Simulation summary

Within DFT-r2SCAN, Ga2NbTa2 (space group P4/mbm, #127) (with the lattice vectors of Ta2NbSi2) (remark: without LO-TO splitting) is found to have a top zone-centre optical mode of 332 cm-1.
Pd2AuZn3 (space group P4/mmm) (at 5 GPa) was studied in LAK, where its computed bandgap energy equals 0.00 eV.
RuAgLiH6 (space group P-6m2, #187) was studied in WC, where its electronic density of states near the Fermi level (within about 0.2 eV) equals 0.310 states/eV per atom.
barium aluminum niobate (Ba2AlNbO6) (space group Fm-3m, #225) (+2% [111] uniaxial strain) was studied in DFT-PBEsol, where its lowest q = 0 optical phonon frequency ν_opt (minus sign if imaginary) equals 124.9 cm-1, its average ε∞ equals 4.946, its static refractive index n(0) averaged over directions equals 2.224 and its signed birefringence (nε − nω) equals 0.009.
ordered BaZn0.75Hg0.25As (space group P1, #1) was studied in DFT-PBEsol, where its CBM effective mass equals 0.49 mₑ.
Within DFT-HSE06, vanadium aluminium carbide (V2AlC) (space group R-3m, #166) is found to have an electronic density of states near the Fermi level (within about 0.2 eV) of 0.648 states/eV per atom and an average Fermi velocity of 3.180 10⁵ m/s.
Within DD-PBE0, IrSCl (space group P3m1, #156) is found to have a computed bandgap energy of 2.40 eV.
Within PET-OMAD-S (machine-learned potential), Cd3Pt (space group P4/mmm, #123) is found to have a Voigt–Reuss–Hill shear modulus of 26.64 GPa, an E_Hill of 72.60 GPa, a stiffness matrix element C11 of 136.7 GPa, a stiffness matrix element C12 of 74.80 GPa, a stiffness matrix element C13 of 67.19 GPa and a stiffness matrix element C33 of 108.6 GPa.
SnAg2MgSe4 (space group I-4, #82) was studied in DFT-r2SCAN, where its computed bandgap energy equals 0.74 eV.
CuIrRuTa (space group Pmmm, #47) was studied in LAK, where its ΔHf equals -0.35 eV atom⁻¹.
Within DFT-PBEsol, ordered Sr0.5Ca0.5BiBS4 (space group Cm, #8) is found to have a CBM effective mass of 0.36 mₑ.
Within DFT-PBEsol, Pd2Fe2Cr (space group Fmmm, #69) (remark: doubtful) is found to have an average distance between Fe and its 8 nearest neighbours of 2.545 Å.
inverse Heusler GaCoFe2 was studied in DFT-PBEsol, where its electronic density of states near the Fermi level (within about 0.2 eV) equals 0.785 states/eV per atom, its average Fermi velocity equals 2.486 10⁵ m/s, its spin polarization near EF equals -34.34 % and its max. atomic spin moment ms equals 2.556 μ_B.
Within MACE-MPA-0 (machine-learned potential), ordered PbS0.4Se0.4Te0.2 (space group R3m, #160) (+2% [0001] uniaxial strain) is found to have an energy relative to the unstrained structure of 1.444 meV/atom and a uniaxial stress (tension positive) of 0.769 GPa.
Within DFT-r2SCAN, calcium trisulfide (CaS3) (space group Aea2, #41) ((001) plane strained biaxially by -0.75%) (remark: doubtful) is found to have an average ε∞ of 5.546 and a static refractive index n(0) averaged over directions of 2.355.
V3ScO6 (space group R3, #146) was studied in DFT-r2SCAN, where its average volume per atom equals 10.4 Å³ per atom.
Within PET-OMat-S (machine-learned potential), Ge2Si3 (space group P63/mmc) (remark: without LO-TO splitting) is found to have a top zone-centre optical mode of 384 cm-1.
Within rMS-RPBEl, ZnNiBaF6 (space group P312, #149) is found to have an average volume per atom of 16.2 Å³ per atom.
Within DFT-HSE06, In2ScLaN4 (space group Cmmm, #65) (remark: without LO-TO splitting) is found to have a top zone-centre optical mode of 616 cm-1.
Within HSE06+BSE, tetragonal potassium azide (space group I4/mcm, #140) is found to have a binding energy of the first direct exciton of 3.119 eV.
BaO (space group F-43m) was studied in DFT (LDA), where its static εr equals 9.2. Experimentally, BaO (Fm-3m) has a static permittivity of 34 (dielectric measurement up to radio frequencies).
Within DFT-HSE06, AgSeO3 (space group P21/m) (+1.5% biaxial strain in the (001) plane) is found to have an average volume per atom of 13.0 Å³ per atom.
ZrNbFe2 (space group P4/mmm) was studied in DFT-r2SCAN, where its density ρ equals 7.918 g/cm³, its mean nearest-neighbour (NN) spacing equals 2.690 Å, its length of lattice vector a equals 3.129 Å, its cell length c equals 6.337 Å and its ⟨dNN⟩ (Nb site, 8-fold coordination) equals 2.657 Å.
Rb5AgC2O6F2 (space group Pm) was studied in HISS+SOC, where its computed bandgap energy equals 4.80 eV.